Calculated properties

* Nb6SbSn in Pm-3: DFT (PBE) (remark: doubtful: the cell and its end members may not have kept one structure) ΔH_mix relative to Nb3Sn (Pm-3n) and Nb3Sb (Pm-3n) -2.885 meV atom⁻¹
* AuInO2 in P6_3/mmc: DFT-LDA average volume per atom 14.1 Å^3/atom
* NaMgAs in P4/nmm, -2% biaxial strain in the (001) plane: HSE06@PBE calculated lowest direct bandgap 1.809 eV
* WC-type tantalum mononitride: RPBE average volume per atom 11.1 Å^3/atom; vs measured: volume = 10.78 Å³/atom (diffraction)
* magnesium silicide (Mg2Si) in Fm-3m, biaxial ε∥ = +1%, (110) plane: hybrid DFT (HSE06) calculated energy band gap 0.54 eV; vs measured: unstrained Mg2Si (antifluorite, Fm-3m): band gap = 0.77 eV (0 K)
* cubic gallium(III) arsenide, under 2 GPa: DFT (PBE) hole effective mass (harmonic mean over directions) 0.058 m_e; vs measured: GaAs (zinc blende, F-43m) at ambient pressure: hole mass = 0.5 m_e
* 2H-tin(IV) sulfide in P-3m1, biaxial ε∥ = -0.75%, (0001) plane: HSE06@PBE (remark: doubtful: the cell may not be fully relaxed) calculated lowest direct bandgap 2.696 eV; vs measured: unstrained SnS2 (CdI2 type, P-3m1): smallest direct gap = 2.88 eV (single crystal, forbidden direct transitions, optical absorption)
* alpha-Zr in P63/mmc: DFT (PBE) N(E) within ~0.2 eV of EF 1.034 states/eV per atom, average electron speed at the Fermi level 3.339 10⁵ m/s
* cubic strontium chloride: GW (G0W0@LDA) calculated energy band gap 7.73 eV; vs measured: band gap = 7.5 eV
* CMo2Si in Pmm2: DFT (PBEsol) (remark: without LO-TO splitting) highest optical phonon frequency at Γ 567 1/cm
* KTO (KTaO3) in Pm-3m: HSE06@PBE calculated lowest direct bandgap 4.564 eV; vs measured: smallest direct gap = 4.15 eV (295 K, spectroscopic ellipsometry)
* MgZn3O4 in Cm: PET-OMAD-S (machine-learned potential) K0 135 GPa
* KBiS2 in R-3m: PBEsol on HSE06 bands + SOC orientation-averaged electron mobility at 300 K 67.85 cm² V⁻¹ s⁻¹, basal-plane electron mobility at 300 K 91.49 cm² V⁻¹ s⁻¹, μe,∥c (300 K) 20.56 cm² V⁻¹ s⁻¹
* NaCl-type lanthanum monotelluride, under 1.5 GPa: DFT (PBE) average volume per atom 33.2 Å^3/atom; vs measured: LaTe (Fm-3m) at ambient pressure: volume = 32.91 Å³/atom (diffraction)
* ordered Ga0.5Al0.5Sb in P-4m2: DFT (PBEsol) hole effective mass (harmonic mean over directions) 0.095 m_e, modulus of rigidity (Hill average) 30.31 GPa, E_Hill 76.45 GPa, C11 99.30 GPa, C12 21.59 GPa
* CaGeO3 in R-3c: DFT (PBEsol) (remark: without LO-TO splitting) highest optical phonon frequency at Γ 788 1/cm
* ordered AlP0.75As0.25 in P-4m2, at the lattice parameters of Ga4P3As: DFT-LDA calculated lowest direct bandgap 1.337 eV
* antifluorite rubidium selenide in Fm-3m, biaxial ε∥ = +0.75%, (001) plane: HSE06@PBE calculated energy band gap 2.61 eV
* Ti2RuAl in P3m1: r²SCAN+SOC N(E) within ~0.2 eV of EF 0.786 states/eV per atom, average electron speed at the Fermi level 2.843 10⁵ m/s
* C2SiTi in R3m: DFT (PBEsol) (remark: doubtful) conduction-band effective mass 0.77 m_e
* zinc-blende cadmium telluride, +2.4% equibiaxial strain in (001), other strain components zero: DFT (PBEsol) hole effective mass (harmonic mean over directions) 0.114 m_e, energy relative to the unstrained structure 9.670 meV atom⁻¹, average in-plane normal stress (+ tensile, − compressive) 1.897 GPa; vs measured: unstrained CdTe (F-43m): hole mass = 0.72 m_e
* PtRuTa2 in I4/mmm: PET-OMAD-S (machine-learned potential) K0 254 GPa
* Al5NbTaTi in P4/mmm: DFT (PBEsol) average volume per atom 16.0 Å^3/atom
* NbRu2Al in Fm-3m, at 12 GPa: DFT (r2SCAN) calculated energy band gap 0.00 eV